First-principles data

crystal	symmetry	case	functional	remark	result	experiment
B2NP	R3m	-	HSE06	-	theoretical E_g 1.00 eV	-
Te	P4/mmm	-	rev-vdW-DF2	-	atomic volume 33.3 Å^3/atom	Te (P3121): volume = 33.99 Å³/atom (diffraction)
orthorhombic CV2(010) surface	Pbcn, no. 60	11.5 Å thick film	PBE	-	mean NN distance 1.982 Å; z_max − z_min of the slab's atomic positions 9.901 Å; shortest interatomic contact 1.930 Å	-
MgSiO3	C2/m	-	PBE	without LO-TO splitting	ω_max(Γ) 1007 1/cm	MgSiO3 (R-3): highest zone-centre phonon = 802 cm⁻¹ (powder, 293 K, Raman spectroscopy)
orthorhombic SbSeBr	Pnma, no. 62	neutral Sb-site vacancy, 24 atoms per supercell, pure elements as reference	MS2	doubtful: it includes the strain energy of another functional's geometry	energy of formation 2.32 eV	-
trigonal HfZr2S6(0001) surface	P-3m1, no. 164	8.7 Å thick film	PBEsol	-	E_surf 0.76 J/m^2	-
delafossite AgCrO2	R-3m, no. 166	-	LDA+U	not the ground state	maximum atom-resolved spin moment 2.928 Bohr magnetons	-
trigonal InGaAlAs3	P3m1, no. 156	neutral As on the Ga site, 24-site supercell	HSE06	-	total spin magnetic moment of the cell 0.000 Bohr magnetons; maximum atom-resolved spin moment 0.000 Bohr magnetons	-
HfGa2	I41/amd	(001) surface, 18.9 Å film	vdW-DF-C09	-	WF 3.86 eV	-
trigonal SnSi2CGe2	P3m1, no. 156	-	PET-MAD-S 1.6 (machine-learned potential)	-	lowest ω_opt(Γ) (< 0 if imaginary) 71.12 1/cm	-
NiSi	Pmmn	neutral O interstitial, 32-atom cell, Si-rich	PBEsol	-	energy of formation 0.61 eV	-
monoclinic GeCSi6	Cm, no. 8	-	LDA	-	atomic volume 17.5 Å^3/atom	-
beta-AlGaO3	-	-	r²SCAN	doubtful: it includes the strain energy of another functional's geometry	mixing energy relative to Al2O3 and Ga2O3 in the C2/m structure -4.430 meV per atom	-
tetragonal NaAlSi	P4/nmm, no. 129	substitutional Ga on the Al site, 1/8 substitution	PBE	doubtful: it includes the strain energy of another functional's geometry	energy of substitution 0.24 eV	-
BaSrTa2N2O4	I-42m	-	PBEsol	doubtful: the cell and its end members may not have kept one structure	mixing energy relative to SrTaNO2 and BaTaNO2 in the I4/mcm structure 14.97 meV per atom	-
tetragonal Zn8La4C4As3P	I4mm, no. 107	-	MACE-MPA-0 (machine-learned potential)	-	atomic volume 18.9 Å^3/atom	-
Hf2CSn MAX phase	P63/mmc, no. 194	neutral Hf-site vacancy, 32-site supercell	PBE	doubtful	mean density of states in a window of roughly ±0.4 eV centred on E_F 0.299 states/eV per atom	-
rhombohedral InAl4P3As2(11-20) surface	R3m, no. 160	6.0 Å thick film	PBE	-	E_vac − E_CBM 4.93 eV	-
hexagonal AlBNP	P-6m2, no. 187	neutral B on the Al site, 48 atoms per supercell, pure elements as reference	RPBE	doubtful: it includes the strain energy of another functional's geometry	energy of formation 0.70 eV	-
B1 LiH(001) surface	-	10.1 Å thick film	RPBE	-	ionization potential (IP) 4.09 eV	-
monoclinic Pt3PdGe2Si2	Pm, no. 6	substitutional Ga on the Si site (8-fold site), 1/8 substitution	PBEsol	-	energy of substitution -0.18 eV	-
Co2Cu2Al	I4/mmm	(001) surface, 21.9 Å film	EAM (force field)	-	E_surf 1.57 J/m^2	-
orthorhombic InGa3N4	Amm2, no. 38	neutral In-site vacancy, biaxial ε_∥ = -0.5% in (010) ({110} in cubic indices), 32 atoms/cell	PBE+D3	-	total spin magnetic moment of the cell 3 Bohr magnetons; maximum atom-resolved spin moment 0.621 Bohr magnetons	-
hexagonal WOSe	P-6m2, no. 187	-	rev-vdW-DF2	doubtful	stiffness matrix element C44 7.44 GPa; Poisson's ratio (Hill) 0.357	-